Formula, Symmetry, Case, measured, Method, Volume per atom [Å3/atom]
cubic BaSrZr2O6, #225, +0.8% biaxial strain in the (111) plane, -, PBEsol, 15
monoclinic ordered NbAs0.25P0.75, #8, -, -, PBEsol, 16
orthorhombic PtNi5, #47, -1% uniaxial strain along [001], -, MEAM (force field), 12
tetragonal Ti2CTe2, #139, at 6 GPa, -, r2SCAN+D3(BJ), 20
Hg2SeTe, R3m, -, -, r²SCAN, 33
cubic Hf3SnO8, #215, -, -, CHGNet 0.3.0 (machine-learned potential), 11
tetragonal SrCaTi2O6, #123, -, -, LDA, 11
AsSe, P-3m1, -, AsSe (P21/c): volume = 26.63 Å³/atom (diffraction), PBE+D3(BJ), 22
hexagonal ZrCo6Ge3Si3, #187, -, -, PBEsol, 12
cubic elemental iron, #213, -, "Fe (Im-3m): volume = 11.77 Å³/atom (300 K, diffraction)", PBEsol, 11
InTe2, P-3m1, -1% biaxial strain in the (001) plane, -, PBE, 31
orthorhombic Sc2AlN3, #71, -, -, LDA, 10